| Crystal | Symmetry | Case | Theory | Remark | Result | measured |
|---|---|---|---|---|---|---|
| BeHgZn3S5 | R3m | - | HSE06 | - | lowest optical phonon frequency at Γ (imaginary shown as negative) 30.04 cm⁻¹ | - |
| Pb<sub>3</sub>SSe<sub>2</sub> | No. 15 | - | PET-OMAD-S (machine-learned potential) | - | V/N 27.5 Å^3/atom | - |
| W<sub>3</sub>NbC<sub>2</sub>N<sub>2</sub> | No. 25 | - | PBEsol | - | compression modulus 385 GPa | - |
| SrSnO3 | R-3 | - | r2SCAN | - | ρ<sub>calc</sub> 5.741 g/cm³; mean NN distance 2.139 Å; unit cell dimension a 5.610 Å; lattice parameter c 16.20 Å; average nearest-neighbor distance around Sr (CN = 3) 2.425 Å | SrSnO3 (orthorhombic, Pnma): density 6.56 g/cm³ (powder, X-ray density) |
| Ca<sub>2</sub>Fe<sub>4</sub>B<sub>4</sub>ON | No. 65 | - | PET-OMat-S (machine-learned potential) | - | lowest optical phonon frequency at Γ (imaginary shown as negative) 122.0 cm⁻¹ | - |
| InGa<sub>6</sub>P<sub>5</sub>As<sub>2</sub> | No. 160 | - | GFN1-xTB (tight binding) | - | isotropic shear modulus μ (Hill approximation) 33.75 GPa; polycrystalline Young's modulus (Hill) 86.53 GPa; elastic tensor component C<sub>11</sub> 115.5 GPa; elastic tensor component C<sub>12</sub> 42.95 GPa; elastic tensor component C<sub>13</sub> 36.82 GPa; elastic tensor component C<sub>33</sub> 130.8 GPa | - |
| Hf<sub>3</sub>S<sub>3</sub>Se<sub>2</sub>Te | No. 8 | - | optB88-vdW | - | V/N 24.9 Å^3/atom | - |
| Cs<sub>2</sub>Li<sub>3</sub>I<sub>5</sub> | No. 12 | - | r2SCAN | - | lowest optical phonon frequency at Γ (imaginary shown as negative) 26.02 cm⁻¹ | - |
| Mg4MnSe2Te3 | Imm2 | - | HSE06 | not the ground state | net spin moment 0.50 μB per atom | - |
| CaCdBi2S4Br2 | C2/m | - | r2SCAN | - | mean electronic dielectric constant ε<sub>∞</sub> 6.494; n<sub>∞</sub> (orientational average) 2.548 | - |
| Au<sub>2</sub>AgNiIn<sub>2</sub> | No. 5 | (010) biaxial strain, ε = +3% | HSE06 | doubtful: it relaxed to a cell whose proportions differ from the given one's by over 8% | electronic density of states near the Fermi level (within about 0.2 eV) 0.267 states/eV per atom; strain energy -2.452 meV atom⁻¹; avg. in-plane stress (+ = tension) -7.210 GPa | - |
| In<sub>5</sub>GaP<sub>2</sub>Bi<sub>4</sub> | No. 5 | - | r2SCAN | - | mean bond length between the P site and its 4 nearest neighbours 2.574 Å | - |
| TaN | No. 189 | (0001) biaxial strain, ε = +0.8% | TM | - | V/N 11.5 Å^3/atom | unstrained TaN (P-62m): volume 11.34 Å³/atom (diffraction) |
| In2Au4SbBi | Fmmm | - | PBEsol | - | unit cell dimension a 8.037 Å; unit-cell edge length b 8.061 Å; lattice parameter c 11.42 Å; ρ<sub>calc</sub> 12.11 g/cm³; mean NN distance 2.826 Å | - |
| Ta<sub>2</sub>V<sub>3</sub> | No. 69 | - | PBEsol | - | lowest optical phonon frequency at Γ (imaginary shown as negative) 57.06 cm⁻¹ | - |
| LaAgMgCd4 | P4/mmm | - | HSE06 | - | formation enthalpy -0.18 eV atom⁻¹ | - |